We ran r²SCAN+rVV10 on GeTeS4 (space group P-1, triclinic) and found that its theoretical minimum direct energy gap is 1.85 eV.

When CuMn4GaSe8 (space group F-43m) is calculated with DFT-r2SCAN, the mass density is 5.47 g/cc, the E_compound − E_competing phases is 20 meV per atom, the crystal binding energy relative to isolated atoms is 3.56 eV per atom and the DOS(E_F) is 0.37 per eV per atom.

When NbMoSn2 (space group P-3m1, trigonal) is calculated with DFT-r2SCAN, the magnetic moment is 0.00 μ_B/atom.

We ran DFT-r2SCAN on Nb5Pd (space group Cmmm) and found that its bulk modulus B_0 is 185 GPa.

We ran DFT-r2SCAN on Rh3F4 (space group P-1, triclinic) and found that its magnetic moment is 0.00 μ_B/atom.

When Mg3O2S (space group C2/m) is calculated with r²SCAN+rVV10, the ΔE_f is -2.51 eV per atom.

When SrLa2ZnO5 (space group P21/c, monoclinic) is calculated with DFT-r2SCAN, the magnetic moment is 0.00 μ_B/atom.

When Cu3TaO4 (space group I-42m) is calculated with DFT-r2SCAN, the mass density is 7.26 g/cc, the E_compound − E_competing phases is 260 meV per atom, the crystal binding energy relative to isolated atoms is 5.26 eV per atom and the DOS(E_F) is 0.12 per eV per atom.

When Cu5MoO4 (space group P-1, triclinic) is calculated with DFT-r2SCAN, the volume is 11.6 Å³ per atom.

When Sn3Se7 (space group P1, triclinic) is calculated with r²SCAN+rVV10, the ΔE_f is -0.39 eV per atom.

When MnTiN (space group P4/mmm) is calculated with DFT-r2SCAN, the ΔE_f is -1.23 eV per atom.

We ran r²SCAN+rVV10 on WS4 (space group C2, monoclinic) and found that its mass density is 4.32 g/cc, its E_compound − E_competing phases is 23 meV per atom and its crystal binding energy relative to isolated atoms is 4.67 eV per atom.

When Ti2VCN2 (space group Immm, orthorhombic) is calculated with DFT-PBEsol, the ΔE_f is -1.39 eV per atom.

We ran DFT-r2SCAN on ordered In0.5Al1.5O3 (space group Pca21, orthorhombic) and found that its ΔE_f is -2.90 eV per atom.

When Ge (space group I41/a, tetragonal) is calculated with DFT-r2SCAN, the modulus of elasticity in shear is 54 GPa and the Young's modulus E is 126 GPa. As measured, Ge (Fd-3m) has a shear modulus of 54.8 GPa. As measured, Ge (cubic, Fd-3m) has a Young's modulus of 130.3 GPa (298 K).

We ran r²SCAN+U on Mn2SiO4 (space group R-3, rhombohedral) and found that its volume is 13.6 Å³ per atom. In the lab, Mn2SiO4 (Pnma) shows a volume of 11.62 Å³/atom (diffraction).